Bi2ZrTiO7 (bismuth zirconium titanium oxide) in P41
functional: r²SCANh
V/N: 13.9 Å³/atom

K2ZnMo2O8 (potassium zinc molybdenum oxide) in P-4
functional: r²SCAN+rVV10
V/N: 17.6 Å³/atom

Cs2SnTe3 in C2/m
functional: r²SCAN+rVV10
V/N: 46.5 Å³/atom

GeSi2 in R-3m
functional: r2SCAN
V/N: 20.9 Å³/atom

WO2 in Pbcn
functional: HSE06
V/N: 10.8 Å³/atom
expt.: WO2 (P21/c): volume = 11.09 Å³/atom (diffraction)

Ru2TiGe (ruthenium titanium germanide) in P63/mmc
functional: r²SCAN+rVV10
V/N: 15.1 Å³/atom

NiSeS in F-43m
functional: r²SCAN+rVV10
V/N: 18.3 Å³/atom

NaLa3O4 (sodium lanthanum oxide) in Pm-3m
functional: r2SCAN
V/N: 16.3 Å³/atom